{"formula": "zincblende ZnSe", "measured": "formation enthalpy = -159.1 kJ/mol (298 K)", "xc": "optB86b-vdW", "formation energy [eV atom⁻¹]": -0.68}
{"formula": "Na2In2GeSe6", "sg": "Cc", "xc": "revPBE+D3", "unit cell dimension a [angstrom]": 12.753, "length of lattice vector b [angstrom]": 7.895, "lattice parameter c [angstrom]": 12.705, "β [deg]": 109.46}
{"formula": "cubic LuH2", "measured": "a = 5.033 Å (cubic fluorite-type, powder)", "xc": "LDA", "unit cell dimension a [angstrom]": 4.909}
{"formula": "Tl3CuNb2Se12", "sg": "P21/c", "case": "r2SCAN+rVV10 optimized structure", "xc": "r2SCAN0", "calculated bandgap [eV]": 2.48}
{"formula": "CaTiSiO5", "sg": "C2/c", "measured": "CaTiSiO5 (sphene): formation enthalpy = -2596.6 kJ/mol, or -3.364 eV/atom (298.15 K)", "xc": "revPBE+D3", "formation energy [eV atom⁻¹]": -3.02}
{"formula": "kyawthuite (BiSbO4)", "sg": "C2/c", "xc": "PBE", "formation energy [eV atom⁻¹]": -1.32}
{"formula": "B2 HfRu", "measured": "volume = 16.90 Å³/atom (diffraction)", "xc": "MACE-MPA-0 (a learned potential that was trained on PBE), at its own relaxed structure and not DFT's", "volume per atom [Å3/atom]": 17.1}
{"formula": "zincblende CdS", "sg": "F-43m", "xc": "r2SCAN0", "elastic stiffness c33 [GPa]": 77.2, "elastic stiffness c44 [GPa]": 27.3, "elastic stiffness c66 [GPa]": 27.3}
{"formula": "Ba2TiO4", "sg": "P21/c", "xc": "r2SCAN", "lattice parameter c [angstrom]": 11.878, "β [deg]": 117.47}
{"formula": "zincblende GaAs", "measured": "a = 5.653 Å (300 K, bulk)", "xc": "PBE+D3", "unit cell dimension a [angstrom]": 5.675}
{"formula": "CaF2", "sg": "Fm-3m", "case": "on the r2SCAN+D4 structure", "measured": "refractive index = 1.434 (average index); CaF2 (Fm-3m): size of the birefringence = 0.0025 (evaporated film, from columnar microstructure, optic axis normal to film)", "xc": "r2SCAN", "remark": "of the electrons alone, at long wavelengths", "refractive index": 1.48, "birefringence": 0.000}
{"formula": "tetragonal CeC2", "sg": "I4/mmm", "measured": "volume = 16.21 Å³/atom (diffraction)", "xc": "HSE06", "volume per atom [Å3/atom]": 16.2}
{"formula": "alpha-Li2O", "measured": "C44 = 67 GPa", "xc": "r2SCAN", "elastic stiffness c33 [GPa]": 219, "elastic stiffness c44 [GPa]": 63.7, "elastic stiffness c66 [GPa]": 63.7}
{"formula": "Cr", "sg": "Im-3m", "xc": "revTPSS", "remark": "in its own antiferromagnetic order", "magnetic moment per atom [μB/atom]": 0.00}
{"formula": "cubic CsPbCl3", "case": "r2SCAN+rVV10 optimized structure", "xc": "B3LYP", "calculated bandgap [eV]": 3.12}
{"formula": "BaHo2ZnO5", "sg": "Pnma", "measured": "a = 12.342, b = 5.712, c = 7.071 Å (diffraction, on the paper's own axes)", "xc": "r2SCAN+D3", "unit cell dimension a [angstrom]": 12.228, "length of lattice vector b [angstrom]": 5.665, "lattice parameter c [angstrom]": 7.000}
{"formula": "RbSn2Br5", "sg": "I4/mcm", "xc": "PBE", "formation energy [eV atom⁻¹]": -1.05}
{"formula": "cubic InP", "sg": "F-43m", "measured": "formation enthalpy = -22 kcal/mol (sphalerite, 298 K)", "xc": "LDA", "formation energy [eV atom⁻¹]": -0.21}
{"formula": "perovskite KMgF3", "sg": "Pm-3m", "measured": "bulk modulus = 75.6 GPa (cubic perovskite, 298 K, adiabatic, from single-crystal elastic constants, ultrasonic pulse)", "xc": "optB88-vdW", "bulk modulus B [GPa]": 73}
{"formula": "K2Hg(CN)4", "sg": "Fd-3m", "xc": "optB86b-vdW", "isotropic shear modulus [GPa]": 2.08, "aggregate Young's modulus [GPa]": 6.00, "isotropic Poisson ratio ν": 0.444, "elastic stiffness c11 [GPa]": 21.9, "elastic stiffness c12 [GPa]": 15.7, "elastic stiffness c13 [GPa]": 15.7}
{"formula": "Ni3P", "sg": "I-4", "xc": "r2SCAN+D4", "spin moment of nickel [μB]": 0.00}
{"formula": "Na2SiO3", "sg": "Cmc21", "measured": "volume = 12.58 Å³/atom (diffraction)", "xc": "HSE06", "volume per atom [Å3/atom]": 12.9}
{"formula": "K2Au2SnS4", "sg": "P-1", "xc": "LDA", "formation energy [eV atom⁻¹]": -0.67}
{"formula": "thiospinel CuV2S4", "xc": "vdW-DF3-opt2", "remark": "in its own antiferromagnetic order", "magnetic moment per atom [μB/atom]": 0.00}
{"formula": "rhodochrosite (MnCO3)", "xc": "r2SCAN+D3", "remark": "D3 may have made this false; in its own antiferromagnetic order", "magnetic moment per atom [μB/atom]": 0.00}
{"formula": "LaRhO3", "sg": "Pnma", "xc": "rVV10", "formation energy [eV atom⁻¹]": -2.35}
{"formula": "antifluorite Na2Se", "sg": "Fm-3m", "case": "on the r2SCAN+rVV10 structure", "xc": "evGW0", "calculated bandgap [eV]": 4.49}
{"formula": "Cu3Au-type Pd3Pb", "measured": "volume = 16.16 Å³/atom (diffraction)", "xc": "r2SCAN+D4", "volume per atom [Å3/atom]": 16.7}
{"formula": "OsTe2", "sg": "Pa-3", "measured": "a = 6.382 Å (pyrite type)", "xc": "revPBE+D3", "unit cell dimension a [angstrom]": 6.376}
{"formula": "spinel ZnGa2O4", "measured": "bulk modulus = 233 GPa (spinel)", "xc": "r2SCAN+D4", "bulk modulus B [GPa]": 202}
{"formula": "CeCoIn5", "sg": "P4/mmm", "measured": "a = 4.62, c = 7.56 Å (powder X-ray diffraction)", "xc": "HSE06", "unit cell dimension a [angstrom]": 4.712, "lattice parameter c [angstrom]": 7.540}
{"formula": "tetragonal ADA (NH6AsO4)", "xc": "HSEsol", "calculated smallest direct gap [eV]": 6.55}